Crystal, Space group, Theory, Result, experiment
Ta₂SiTe₄, "P1̄, triclinic", HSE06, theoretical minimum direct band gap 0.65 eV, -
Bi₃SbO₈, "P1̄, triclinic", HSE06, theoretical minimum direct band gap 2.98 eV; theoretical band-gap energy (incl. SOC) 2.82 eV, -
orthorhombic magnesium germanium nitride, "Pna2₁, orthorhombic", HSE06, theoretical minimum direct band gap 4.14 eV; theoretical band-gap energy (incl. SOC) 4.14 eV, "MgGeN2 (Pna21): band gap 4.28 eV (film, optical transmittance)"
Ni₂Th₅Sb₄Te₄, "I4̄, tetragonal", HSE06, theoretical minimum direct band gap 0.42 eV; theoretical band-gap energy (incl. SOC) 0.27 eV, -
SnCd₂GeN₄, "Pmn2₁, orthorhombic", HSE06, theoretical minimum direct band gap 0.96 eV; theoretical band-gap energy (incl. SOC) 0.96 eV, -
VRbN₂, "Pbca, orthorhombic", HSE06, theoretical minimum direct band gap 1.51 eV, -
zinc telluride, "P4₂/mnm, tetragonal", HSE06, theoretical minimum direct band gap 2.41 eV, ZnTe (F-43m): band gap 2.39 eV (2 K)
CaBa₂H₆, "Fm3̄m, cubic", r2SCAN, theoretical minimum direct band gap 2.81 eV, -
TiHf₂O₆, "Pbca, orthorhombic", HSE06, theoretical minimum direct band gap 4.30 eV, -
silver antimony diselenide, "Pnma, orthorhombic", HSE06, theoretical minimum direct band gap 1.58 eV, -
Ga₂AgLiO₄, "Pc, monoclinic", HSE06, theoretical minimum direct band gap 2.87 eV; theoretical band-gap energy (incl. SOC) 2.56 eV; volumetric mass density 5.32 g/cm^3; energy above the lowest-energy combination of other phases 48 meV atom⁻¹, -
Ir2Sb3As3, R-3, HSE06, theoretical minimum direct band gap 0.73 eV; theoretical band-gap energy (incl. SOC) 0.75 eV, -
Ac2Zr2O7, P21, HSE06, theoretical minimum direct band gap 5.65 eV; volumetric mass density 7.48 g/cm^3; energy above the lowest-energy combination of other phases 12 meV atom⁻¹, -
AlCd₂KO₄, "I4̄2m, tetragonal", HSE06, theoretical minimum direct band gap 3.04 eV; theoretical band-gap energy (incl. SOC) 2.72 eV, -
Ba₄SrH₄(CN₂)₃, "C2/m, monoclinic", HSE06, theoretical minimum direct band gap 4.26 eV; theoretical band-gap energy (incl. SOC) 3.96 eV, -
double perovskite MgLa₂GeO₆, -, HSE06, theoretical minimum direct band gap 6.23 eV; theoretical band-gap energy (incl. SOC) 6.10 eV; volumetric mass density 6.69 g/cm^3; energy above the lowest-energy combination of other phases 3 meV atom⁻¹, -
K2CaHgF6, R3, HSE06, theoretical minimum direct band gap 5.24 eV; theoretical band-gap energy (incl. SOC) 5.11 eV, -
Mn₈Ca₃SrO₁₆, "Pm, monoclinic", r2SCAN+U, theoretical minimum direct band gap 1.51 eV, -
Zr₇Ba₂O₁₆, "P6₃/m, hexagonal", r2SCAN, theoretical minimum direct band gap 4.31 eV, -
Nb₂HfO₇, "Pa3̄, cubic", HSE06, theoretical minimum direct band gap 5.32 eV, -
diboron trioxide, "Pbcn, orthorhombic", PBE0, theoretical minimum direct band gap 11.58 eV; volumetric mass density 3.10 g/cm^3; energy above the lowest-energy combination of other phases 25 meV atom⁻¹, B2O3 (amorphous): density 1.84 g/cm³ (293 K)
In₄As₃P, "P4̄3m, cubic", HSE06, theoretical minimum direct band gap 0.66 eV; theoretical band-gap energy (incl. SOC) 0.55 eV, -
Al₂Mg₂NaSbTe₄, "C2, monoclinic", HSE06, theoretical minimum direct band gap 2.82 eV; theoretical band-gap energy (incl. SOC) 2.60 eV, -
Al₄N₅H₃, "P3, trigonal", HSE06, theoretical minimum direct band gap 5.05 eV, -